Calculated properties

| formula | space group | system | expt. | functional | remark | result |
|---|---|---|---|---|---|---|
| trigonal Fe₃CoPtNi | P3m1, No. 156 | - | - | DFT (PBE) | doubtful: it includes the strain energy of another functional's geometry | ΔHf -0.01 eV atom⁻¹ |
| hexagonal TiWN₂ | P6̄m2, No. 187 | at 7.5 GPa | - | DFT (PBE) | - | density of states within about 0.2 eV of the Fermi energy 0.453 states/eV per atom; mean magnitude of the group velocity on the Fermi surface 2.563 10⁵ m/s |
| orthorhombic AlBSb₂ | Amm2, No. 38 | - | - | DFT (PBE) | - | theoretical electronic band gap 0.00 eV |
| BN | Fmm2 | -1% uniaxial strain along [010] | unstrained BN (hexagonal, AA' stacking, P63/mmc): highest zone-centre phonon 1366 cm⁻¹ (Raman spectroscopy) | GFN1-xTB (tight binding) | without LO-TO splitting | highest phonon wavenumber at q = 0 (without LO–TO splitting) 1255 1/cm |
| cubic PtLiSi | F4̄3m, No. 216 | - | - | SevenNet-l3i5 (machine-learned potential) | - | Voigt–Reuss–Hill shear modulus 11.59 GPa; isotropic Young's modulus in the Voigt–Reuss–Hill (VRH) scheme 33.58 GPa; stiffness matrix element C11 120.2 GPa; stiffness matrix element C12 103.3 GPa; stiffness matrix element C44 14.33 GPa; Poisson's ratio (Hill) 0.449 |
| CdMnSSe | R3m | - | - | PW91 | doubtful: it includes the strain energy of another functional's geometry | ΔHf -0.41 eV atom⁻¹ |
| cubic Pb₂ZrTiO₆ (PZT 50/50) | Fm3̄m, No. 225 | - | - | r2SCAN meta-GGA | - | ΔHf -2.60 eV atom⁻¹ |
| trigonal RhCuAl | P3m1, No. 156 | - | - | DFT (PBEsol) | - | density of states within about 0.2 eV of the Fermi energy 0.464 states/eV per atom; mean magnitude of the group velocity on the Fermi surface 5.431 10⁵ m/s |
| Pb2ZrSnO6 | P4/mmm | at 16 GPa | - | DFT-LDA | - | electron effective mass m* 0.25 m_0 |
| K2PbSnF6 | P4/mmm | - | - | DFT (PBEsol) | - | cell volume per atom 20.9 Å3/atom |
| ZrNbO4 | P-4m2 | +1.5% biaxial strain in the (001) plane | - | DFT (PBEsol) | doubtful: the average over energy may be far from the value at the Fermi level itself, and can even change the other way | density of states within about 0.2 eV of the Fermi energy 0.637 states/eV per atom |
| monoclinic ZnCdSSe | Pm, No. 6 | -1% uniaxial strain parallel to [010] | - | PET-OMAD-S+D3(BJ) (machine-learned potential) | - | cell volume per atom 22.6 Å3/atom |